Computed values

Compound & Symmetry & Case & Functional & Result & experimental value \\
\hline
Nb3AsP2 & #5 & Si dopant on a P site (site 1 of 3), 8.33% Si doping & GGA-PBE & lattice constant a 4.803 Å; length of lattice vector b 11.52 Å; c lattice constant 7.577 Å; mean dopant–neighbour distance over the 6 closest atoms 2.601 Å; lattice volume change on a per-atom basis 0.375 % & - \\
alpha-quartz GeO2 & P3121 & Br substituting for O, 1 in 18 & GGA-PBE & lattice constant a 5.161 Å; c lattice constant 5.902 Å; mean dopant–neighbour distance over the 2 closest atoms 2.461 Å; lattice volume change on a per-atom basis 9.679 % & - \\
HfZrC & Pmn21 & - & r²SCAN & lattice constant a 3.383 Å; length of lattice vector b 5.458 Å; c lattice constant 5.453 Å & - \\
maslovite (PtBiTe) & - & W dopant on a Bi site, 25% W doping & r²SCAN & lattice constant a 6.698 Å; mean dopant–neighbour distance over the 4 closest atoms 2.518 Å; lattice volume change on a per-atom basis -1.226 % & - \\
SrCaTi2O6 & #63 & Fe dopant on a Ti site, 12.5% Fe doping & GGA-PBEsol & lattice constant a 7.662 Å; length of lattice vector b 7.702 Å; c lattice constant 7.673 Å; mean dopant–neighbour distance over the 6 closest atoms 1.895 Å; lattice volume change on a per-atom basis -1.184 % & - \\
WMoN2 & #194 & Zr dopant on a W site, site fraction 1/8 & GGA-PBE & lattice constant a 2.869 Å; c lattice constant 11.56 Å; mean dopant–neighbour distance over the 6 closest atoms 2.271 Å; lattice volume change on a per-atom basis 1.024 % & - \\
In2Ga3AlN6 & #156 & - & r²SCAN & lattice constant a 3.283 Å; c lattice constant 16.15 Å & - \\
D022 VAl3 & I4/mmm & - & GGA-PBE & lattice constant a 3.768 Å; c lattice constant 8.312 Å & a = 3.78, c = 8.321 Å (diffraction) \\
Zr3O & R-3c & C substituting for O, 1 in 8 & GGA-PBE & lattice constant a 5.663 Å; c lattice constant 15.71 Å; mean dopant–neighbour distance over the 6 closest atoms 2.269 Å; lattice volume change on a per-atom basis 0.638 % & - \\
PbSnSTe & #160 & - & GGA-PBE & lattice constant a 4.377 Å; c lattice constant 22.07 Å & - \\
karrooite (magnesium dititanate) & #63 & - & r²SCAN & lattice constant a 3.738 Å; length of lattice vector b 9.728 Å; c lattice constant 10.00 Å; theoretical density 3.652 g/cm³; mean nearest-neighbor separation 1.891 Å; minimum interatomic distance 1.811 Å & a = 3.745, b = 9.728, c = 9.99 Å (diffraction, on the paper's own axes), density 3.66 g/cm³ (theoretical full density) \\
HfTiSi4 & #38 & Al dopant on a Si site (site 3 of 4), 25% Al doping & GGA-PBE & lattice constant a 3.655 Å; length of lattice vector b 3.688 Å; c lattice constant 14.02 Å; mean dopant–neighbour distance over the 8 closest atoms 2.704 Å; lattice volume change on a per-atom basis 2.360 % & - \\
stishovite (silica) & - & N dopant on an O site, doped with 6.25% nitrogen and biaxially strained by +1% in the (001) plane & GGA-PBEsol & lattice constant a 4.236 Å; c lattice constant 2.679 Å; mean dopant–neighbour distance over the 3 closest atoms 1.809 Å; lattice volume change on a per-atom basis 0.519 % & - \\
CoAl2 & P-3m1 & Zn substituting for Co, 12.5% Zn & GGA-PBE & lattice constant a 2.758 Å; c lattice constant 13.07 Å; mean dopant–neighbour distance over the 12 closest atoms 2.675 Å; lattice volume change on a per-atom basis 1.490 % & - \\
antiferrodistortive strontium titanate & - & In dopant on a Ti site, site fraction 1/8 & GGA-PBEsol & lattice constant a 5.539 Å; c lattice constant 7.898 Å; mean dopant–neighbour distance over the 6 closest atoms 2.099 Å; lattice volume change on a per-atom basis 2.670 % & - \\
Sn4S5Se2Te & #8 & I dopant on a Se site, site fraction 1/4 & GGA-PBE & lattice constant a 13.19 Å; length of lattice vector b 7.722 Å; c lattice constant 7.743 Å; mean dopant–neighbour distance over the 3 closest atoms 3.118 Å; lattice volume change on a per-atom basis 2.112 % & - \\